First-principles data

compound; space group; system; functional; remark; result; lab value
LaYTa2O8; P2; chlorine-on-oxygen substitution (site 1 of 4), 12.5% Cl doping; WC; -; "M_tot per cell 1 μ_B; highest spin moment of any atom 0.577 μ_B"; -
Ga2CO(11-20) slab; P3m1; t_film = 5.0 Å; PBE+D3(BJ); doubtful: it includes the strain energy of another functional's geometry; surface formation energy 1.47 J/m²; -
Heusler MnFe2Si; -; -; DFT-PBEsol; -; "mean density of states in a window of roughly ±0.2 eV centred on E_F 0.992 states/eV per atom; spin polarization P close to the Fermi level 98.18 %; highest spin moment of any atom 2.389 μ_B"; -
SrZn2P2; P-3m1; -; DFT (LDA); -; "calculated largest energy gap near the Fermi level 0.700 eV; calculated E_LUMO − E_HOMO 0.700 eV"; optical gap 1.7 eV (an indirect gap, at an unstated temperature, from a diffuse-reflectance Tauc plot, on a powder)
K4NaAgCl6; Cmmm; -; PBE+D3; doubtful: it includes the strain energy of another functional's geometry; ΔE_f -1.81 eV per atom; -
GeSi3C; P1; -; DFT-PBEsol; -; mean density of states in a window of roughly ±0.4 eV centred on E_F 0.072 states/eV per atom; -
ScGaAl2S6; R3; Zn substituting for Al (site 2 of 2), 1 in 6; DFT-PBE; -; substitution energy E_sub 2.41 eV; -
MnP-type PtGe(100) slab; -; t_film = 11.5 Å; rev-vdW-DF2; doubtful; mean density of states in a window of roughly ±0.2 eV centred on E_F 0.318 states/eV per atom; -
InAl2Sb3; P3m1; -; PBE+D3; -; calculated minimum direct energy gap 0.679 eV; -
SnGe2Te3; Cm; indium-on-tin substitution, 1/4 substitution; DFT (r2SCAN); -; substitution energy E_sub -0.08 eV; -
CuPt-ordered Ga2AsSb; R3m; P substituting for As, 1 in 7; DFT (r2SCAN); doubtful; mean density of states in a window of roughly ±0.4 eV centred on E_F 0.021 states/eV per atom; -
GeSc2SeTe3(100) slab; Imm2; t_film = 11.4 Å; DFT-PBEsol; -; electron affinity 4.35 eV; -
rock salt NbC(110) slab; Fm-3m; t_film = 6.3 Å; DFT-PBEsol; -; surface formation energy 3.40 J/m²; NbC (Fm-3m): mean surface energy 2.35 J/m²
ordered Sn0.25Ge0.75; Fmm2; neutral germanium vacancy defect (next to 3 Ge and 1 Sn), 32-atom supercell; DFT-PBEsol; doubtful: a label or description may not fit the structure that was computed; mean density of states in a window of roughly ±0.4 eV centred on E_F 0.224 states/eV per atom; -
ordered In0.8Al0.2P0.4As0.6; Cm; -; r2SCAN+D3(BJ); doubtful: it includes the strain energy of another functional's geometry; ΔE_f -0.42 eV per atom; -
PdNi3; Pmmm; -; MACE-MPA-0 (machine-learned potential); -; bulk modulus B_0 189 GPa; -
YCuOTe(11-20) slab; P3m1; t_film = 6.0 Å; DFT-PBE; -; "mean NN distance 2.236 Å; film thickness (nucleus to nucleus) 5.244 Å; shortest nearest-neighbor distance 2.024 Å"; -
alpha-MoSi2(100) slab; I4/mmm; t_film = 6.4 Å; DFT-PBEsol; -; mean density of states in a window of roughly ±0.2 eV centred on E_F 0.696 states/eV per atom; -
delta-AuSn; P63/mmc; (11-20) surface, 8.6 Å film; rev-vdW-DF2; -; mean density of states in a window of roughly ±0.4 eV centred on E_F 0.450 states/eV per atom; -
Cd2HgTe3; I-4m2; -; Stillinger-Weber (force field); -; mean atomic volume 33.9 Å³/atom; -
NbWMo(010) slab; Fmm2; t_film = 9.0 Å; DFT (r2SCAN); -; "mean NN distance 2.719 Å; film thickness (nucleus to nucleus) 6.873 Å; shortest nearest-neighbor distance 2.683 Å"; -
In5N2P3; Imm2; (100) surface, 7.8 Å film; DFT-PBEsol; -; "mean NN distance 2.275 Å; film thickness (nucleus to nucleus) 6.871 Å; shortest nearest-neighbor distance 2.079 Å"; -
TaRe2(110) slab; I4/mmm; t_film = 4.5 Å; DFT-PBE; -; calculated energy gap 0.00 eV; -
HfNbCrN3; P3m1; neutral chromium vacancy defect, 24-atom supercell, elemental reference states; DFT (r2SCAN); doubtful: it includes the strain energy of another functional's geometry; E_form -0.49 eV; -